Task: estimate the r²SCAN result for AuBa3NaO6 (space group R-3c, no. 167).
Answer: cell volume per atom 16.2 Å³/atom

Experiment gives LiBeAs (P4/nmm) a volume of 14.57 Å³/atom (diffraction).
Task: estimate the r²SCAN result for LiBeAs (space group P4/nmm).
Answer: cell volume per atom 14.4 Å³/atom

Task: estimate the r²SCAN result for TiHf2O6 (space group P42/mnm, no. 136).
Answer: cell volume per atom 11.8 Å³/atom

In the lab, MoS2 (R3m) shows a volume of 17.68 Å³/atom (diffraction).
Q: What does r²SCAN+rVV10 give for 1T-molybdenum disulphide?
A: The cell volume per atom is 17.9 Å³/atom.

In experiments on ZnNd2BaO5 (I4/mcm), the volume is 14.72 Å³/atom (diffraction).
Task: estimate the r²SCAN result for ZnNd2BaO5 (space group I4/mcm, no. 140).
Answer: cell volume per atom 14.7 Å³/atom

Task: estimate the r²SCAN result for IrSc3O7 (space group C2221, no. 20).
Answer: cell volume per atom 11.2 Å³/atom

Task: estimate the r²SCAN result for Cu3NbTe2S2 (space group Cmm2).
Answer: cell volume per atom 23.5 Å³/atom

When MgAl2O4 (Fd-3m) is measured, the volume is 9.87 Å³/atom (diffraction).
Task: estimate the r²SCAN result for calcium ferrite-type magnesium aluminum oxide.
Answer: cell volume per atom 8.6 Å³/atom

Task: estimate the r²SCAN+rVV10 result for Sn5S6 (space group C2/m, no. 12).
Answer: cell volume per atom 24.3 Å³/atom

Q: What does r²SCAN+rVV10 give for NiS2F2 (space group P-1, no. 2)?
A: The cell volume per atom is 14.7 Å³/atom.

Task: estimate the r²SCAN+rVV10 result for protactinium diantimonide (space group P4/nmm, no. 129).
Answer: cell volume per atom 27.0 Å³/atom

Q: What does r²SCAN give for VSrTeO6 (space group P312, no. 149)?
A: The cell volume per atom is 13.7 Å³/atom.

When Na2MoO4 (Fd-3m) is measured, the volume is 13.50 Å³/atom (298 K, diffraction).
Task: estimate the r²SCAN result for cubic sodium molybdate.
Answer: cell volume per atom 13.3 Å³/atom

Experimentally, NpP4S12 (I41/a) has a volume of 23.77 Å³/atom (100 K, diffraction).
Q: What does r²SCAN give for NpP4S12 (space group I41/a, no. 88)?
A: The cell volume per atom is 25.1 Å³/atom.

Task: estimate the r²SCAN result for RhBa2OF6 (space group Cc, no. 9).
Answer: cell volume per atom 15.4 Å³/atom

When BiOI (P4/nmm) is measured, the volume is 24.16 Å³/atom (diffraction).
Q: What does r²SCAN+rVV10 give for tetragonal BiOI (space group P4/nmm)?
A: The cell volume per atom is 24.5 Å³/atom.